MACE-MPA-0 (machine-learned potential) gives Cd3Al2SnO8 (Cm, monoclinic) a volume of 12.7 Å³ per atom. DFT-PBE gives CoO (I-4m2) a volume of 11.4 Å³ per atom. When CoO (Fm-3m) is measured, the volume is 9.65 Å³/atom (diffraction). DFT (LDA) gives ordered In0.8Al0.2P0.4Sb0.6 (Imm2, orthorhombic) (-1% equibiaxial strain in (001)) a volume of 28.8 Å³ per atom. CHGNet 0.3.0 (machine-learned potential) gives Ca2PI (R-3m, rhombohedral) ([11-20] axis strained uniaxially by +2.4%) a volume of 30.4 Å³ per atom. Measurements on unstrained Ca2PI (R-3m) find a volume of 29.75 Å³/atom (diffraction). DFT-PBE gives ScTaTi4 (F-43m, cubic) a volume of 18.9 Å³ per atom. EAM (force field) predicts that TiMoCo6 (P-6m2, hexagonal) has a volume of 12.4 Å³ per atom. DFT-PBEsol gives W2MoO9 (P4/mmm, tetragonal) a volume of 13.7 Å³ per atom. DFT-PBE predicts that Li2AgSb (Cmcm, orthorhombic) has a volume of 20.7 Å³ per atom. In the lab, Li2AgSb (F-43m) shows a volume of 17.83 Å³/atom (diffraction). DFT-PBE gives Ti2CSi (R-3m, rhombohedral) (under an applied pressure of 2 GPa) a volume of 13.0 Å³ per atom. DFT-PBEsol gives ordered Sn0.2Si0.8C (Imm2, orthorhombic) (under an applied pressure of 4 GPa) a volume of 11.1 Å³ per atom. rigid-ion Morse (force field) predicts that ordered Mg0.5Zn0.5O (Pmmn, orthorhombic) (+2% equibiaxial strain in (010)) has a volume of 9.5 Å³ per atom. DFT-PBE predicts that In3P2As (Imm2) (+3% uniaxial strain along [100]) has a volume of 27.8 Å³ per atom.